Computed values

Q: What does DFT (LDA) give for Pt2TaSe2S3Te (Cm) (remark: doubtful: it includes the strain energy of another functional's geometry)?
A: The formation energy from the elements is -0.59 eV/atom.

In the lab, Pu2O3 (P-3m1) shows a formation enthalpy of -1715.4 kJ/mol (beta).
Q: What does DFT (PBEsol) give for Pu2O3 (P-3m1)?
A: The formation energy from the elements is -3.14 eV/atom.

Q: What does BLYP give for Ta4Mo2ZnGa3 (Amm2) (remark: doubtful: it includes the strain energy of another functional's geometry)?
A: The formation energy from the elements is -0.01 eV/atom.

Q: What does MACE-MPA-0+D3(BJ) (machine-learned potential) give for Bi3Sr2Ba2LiO12 (Fmmm)?
A: The formation energy from the elements is -2.01 eV/atom.

Task: estimate the PET-OMAD-S (machine-learned potential) result for VTi3N2 (Imma).
Answer: formation energy from the elements -1.39 eV/atom

Task: estimate the SevenNet-0 (machine-learned potential) result for Ge5Si3C2 (Imm2) (remark: doubtful: it relaxed to a cell whose proportions differ from the given one's by over 8%).
Answer: formation energy from the elements 0.27 eV/atom

Measurements on Pt3Mg (Pm-3m) find a formation enthalpy of -178 kJ/mol (powder, 298 K, solution calorimetry in tin).
Task: estimate the SCAN+rVV10 result for Cu3Au-type Pt3Mg (remark: doubtful: it includes the strain energy of another functional's geometry).
Answer: formation energy from the elements -0.71 eV/atom

Task: estimate the DFT (r2SCAN) result for Ag7Co9 (P3m1) (remark: doubtful: it includes the strain energy of another functional's geometry).
Answer: formation energy from the elements 0.28 eV/atom

Q: What does DFT (PBEsol) give for Au5Ta (Amm2)?
A: The formation energy from the elements is -0.01 eV/atom.

Task: estimate the rVV10 result for a two-dimensional crystal of Sb2SeTe2 (P2/m) (1-layer).
Answer: formation energy from the elements -0.06 eV/atom

Q: What does DFT (r2SCAN) give for Ga2ZnTe4 (I-42m)?
A: The formation energy from the elements is -0.46 eV/atom.

Task: estimate the WC result for Hg2CdMgTe4 (R3m) (remark: doubtful: it includes the strain energy of another functional's geometry).
Answer: formation energy from the elements -0.35 eV/atom

Task: estimate the DFT (PBEsol) result for InGaAl6N8 (P3m1).
Answer: formation energy from the elements -1.17 eV/atom

Task: estimate the DFT (PBEsol) result for Zr2Pd3PtSi4 (C222).
Answer: formation energy from the elements -0.88 eV/atom

Task: estimate the DFT (r2SCAN) result for Ga2In4SbP5 (C2/m).
Answer: formation energy from the elements -0.03 eV/atom

Task: estimate the DFT (LDA) result for OsRb2O4 (I-42m) (remark: doubtful: it includes the strain energy of another functional's geometry).
Answer: formation energy from the elements -1.54 eV/atom

Task: estimate the PET-OMAD-S+D3(BJ) (machine-learned potential) result for a two-dimensional crystal of Ga3In3SeTe5 (Cm) (1-layer).
Answer: formation energy from the elements -0.14 eV/atom

Task: estimate the DFT (r2SCAN) result for TiCsTeSe (Cc).
Answer: formation energy from the elements -1.30 eV/atom

Q: What does MACE-MPA-0 (machine-learned potential) give for In4AgZr5 (P4/mmm)?
A: The formation energy from the elements is -0.27 eV/atom.

Task: estimate the DFT (PBEsol) result for Sn6Cu4AuCo (P-3m1).
Answer: formation energy from the elements -0.09 eV/atom

Task: estimate the DFT (LDA) result for SrCaCo4B4 (F222) (remark: doubtful: it includes the strain energy of another functional's geometry).
Answer: formation energy from the elements -0.36 eV/atom

In experiments on Sr2SiO4 (P21/c), the formation enthalpy is -2329 kJ/mol, or -3.448 eV/atom (monoclinic).
Task: estimate the MACE-MPA-0+D3(BJ) (machine-learned potential) result for β-Sr2SiO4 (P21/c).
Answer: formation energy from the elements -3.29 eV/atom

Q: What does SCAN+rVV10 give for Bi2PbPo4 (R-3m) (remark: doubtful: it includes the strain energy of another functional's geometry)?
A: The formation energy from the elements is -0.09 eV/atom.

Q: What does DFT (PBEsol) give for HoFe3BC (P63/mmc)?
A: The formation energy from the elements is -0.31 eV/atom.

Task: estimate the DFT (PBEsol) result for SrAs2Se4 (P1).
Answer: formation energy from the elements -0.59 eV/atom

Q: What does DFT (r2SCAN) give for GaTi2C (R-3m)?
A: The formation energy from the elements is -0.86 eV/atom.

Q: What does hybrid DFT (HSE06) give for AgRh3Ni5 (Fmm2)?
A: The formation energy from the elements is -0.01 eV/atom.

Task: estimate the hybrid DFT (HSE06) result for AgMgSr (P4/nmm) (remark: doubtful: it includes the strain energy of another functional's geometry).
Answer: formation energy from the elements -0.21 eV/atom

Task: estimate the DFT (r2SCAN) result for InCu2Pd3 (Cmmm).
Answer: formation energy from the elements -0.34 eV/atom

Task: estimate the MACE-MPA-0 (machine-learned potential) result for Cu5Ag4 (I4/mmm).
Answer: formation energy from the elements 0.09 eV/atom

Task: estimate the optB88-vdW result for TaRh4Al5 (P4/mmm) (remark: doubtful: it includes the strain energy of another functional's geometry).
Answer: formation energy from the elements -0.81 eV/atom

Q: What does optB86b-vdW give for Ag3Rh2Mg4 (P-3m1) (remark: doubtful: it includes the strain energy of another functional's geometry)?
A: The formation energy from the elements is -0.30 eV/atom.